{"formula": "TaV", "sg": "Cmmm, #65", "xc": "MACE-MPA-0 (machine-learned potential)", "cell volume per atom [Å3/atom]": 16}
{"formula": "β-silicon nitride", "sg": "P63/m, #176", "xc": "WC", "cell volume per atom [Å3/atom]": 11, "experiment": "volume 10.40 Å³/atom (295 K, diffraction)"}
{"formula": "ordered Mg0.5Zn0.5S0.5Se0.5", "sg": "P3m1, #156", "xc": "PBE+D3(BJ)+U", "cell volume per atom [Å3/atom]": 22}
{"formula": "Mg4Cd3O7", "sg": "C2/m, #12", "xc": "GGA-PBE", "cell volume per atom [Å3/atom]": 11}
{"formula": "AlInGa2S6", "sg": "R3", "xc": "LDA", "cell volume per atom [Å3/atom]": 18}
{"formula": "OsFe3C4", "sg": "R3", "xc": "PET-OMat-S (machine-learned potential)", "cell volume per atom [Å3/atom]": 9}
{"formula": "ordered Na0.5Li0.5Ta0.5Nb0.5O3", "sg": "R3, #146", "xc": "MACE-MPA-0+D3(BJ) (machine-learned potential)", "cell volume per atom [Å3/atom]": 11}
{"formula": "tin dioxide", "sg": "P3221, #154", "xc": "GGA-PBEsol", "cell volume per atom [Å3/atom]": 17, "experiment": "SnO2 (P42/mnm): volume 11.91 Å³/atom (diffraction)"}
{"formula": "CdSb-type zinc monoantimonide", "xc": "LDA", "cell volume per atom [Å3/atom]": 23, "experiment": "volume 24.41 Å³/atom (diffraction)"}
{"formula": "Ta4NbVN6", "sg": "P-6, #174", "xc": "r²SCAN", "cell volume per atom [Å3/atom]": 11}
{"formula": "coloradoite (mercury telluride)", "xc": "GGA-PBE", "cell volume per atom [Å3/atom]": 37, "experiment": "volume 34.01 Å³/atom (diffraction)"}
{"formula": "Cs2IBr", "sg": "P4/mmm", "xc": "PET-OMat-S (machine-learned potential)", "cell volume per atom [Å3/atom]": 56}
{"formula": "Mo2CSi", "sg": "Pmn21, #31", "xc": "SevenNet-0 (machine-learned potential)", "cell volume per atom [Å3/atom]": 13}
{"formula": "ZnSnO3", "sg": "C2/m", "xc": "SevenNet-0+D3(BJ) (machine-learned potential)", "cell volume per atom [Å3/atom]": 13}
{"formula": "Mn3Pt", "sg": "P63/mmc", "xc": "PET-OMat-S (machine-learned potential)", "cell volume per atom [Å3/atom]": 12, "experiment": "Mn3Pt (Pm-3m): volume 14.08 Å³/atom (diffraction)"}
{"formula": "Ru2Co5Ge2Si2", "sg": "P3m1, #156", "xc": "MACE-MPA-0 (machine-learned potential)", "cell volume per atom [Å3/atom]": 13}
{"formula": "ordered La2Hf0.5Zr1.5O7", "sg": "R-3m, #166", "xc": "GGA-PBE", "cell volume per atom [Å3/atom]": 15}
{"formula": "Ge2SiC", "sg": "P3m1, #156", "xc": "GGA-PBEsol", "cell volume per atom [Å3/atom]": 16}
{"formula": "FeB-type zirconium monosilicide", "xc": "optB88-vdW", "cell volume per atom [Å3/atom]": 18, "experiment": "volume 17.41 Å³/atom (diffraction)"}
{"formula": "ordered Hf0.5Ti0.5Si", "sg": "P21/m, #11", "xc": "MACE-MPA-0 (machine-learned potential)", "cell volume per atom [Å3/atom]": 16}
{"formula": "ordered Ge1.5Si1.5N4", "sg": "C2, #5", "xc": "MACE-MPA-0 (machine-learned potential)", "cell volume per atom [Å3/atom]": 11}
{"formula": "ScInN2", "sg": "P4/mmm", "xc": "r²SCAN", "cell volume per atom [Å3/atom]": 12}
{"formula": "L10 AgPd", "sg": "P4/mmm", "xc": "GGA-PBEsol", "cell volume per atom [Å3/atom]": 15}
{"formula": "yttrium oxide", "sg": "P21/m, #11", "xc": "r²SCAN", "cell volume per atom [Å3/atom]": 14, "experiment": "Y2O3 (Ia-3): volume 14.90 Å³/atom (295 K, diffraction)"}
{"formula": "HfZrN2", "sg": "P-6m2", "xc": "PET-OMat-S (machine-learned potential)", "cell volume per atom [Å3/atom]": 12}
{"formula": "BeAlCo2", "sg": "Fm-3m, #225", "xc": "PET-OMat-S (machine-learned potential)", "cell volume per atom [Å3/atom]": 10}
{"formula": "Pb3C2Ge", "sg": "P3m1, #156", "xc": "GGA-PBE", "cell volume per atom [Å3/atom]": 23}
{"formula": "ordered In0.5Ga0.5As", "sg": "P3m1, #156", "xc": "PET-OMat-S (machine-learned potential)", "cell volume per atom [Å3/atom]": 27}
{"formula": "ordered Al0.8Ga0.2P0.8Sb0.2", "sg": "Cm, #8", "xc": "PET-MAD-S 1.6 (machine-learned potential)", "cell volume per atom [Å3/atom]": 22}
{"formula": "Rh3Se8", "sg": "R-3, #148", "xc": "PET-OMAD-S (machine-learned potential)", "cell volume per atom [Å3/atom]": 19, "experiment": "volume 19.29 Å³/atom (diffraction)"}
{"formula": "ordered Hf0.5Ti1.5SO3", "sg": "C2/m, #12", "xc": "WC", "cell volume per atom [Å3/atom]": 13}
{"formula": "ordered Na0.25Li0.75NbN2", "sg": "R-3m, #166", "xc": "GGA-PBEsol", "cell volume per atom [Å3/atom]": 11}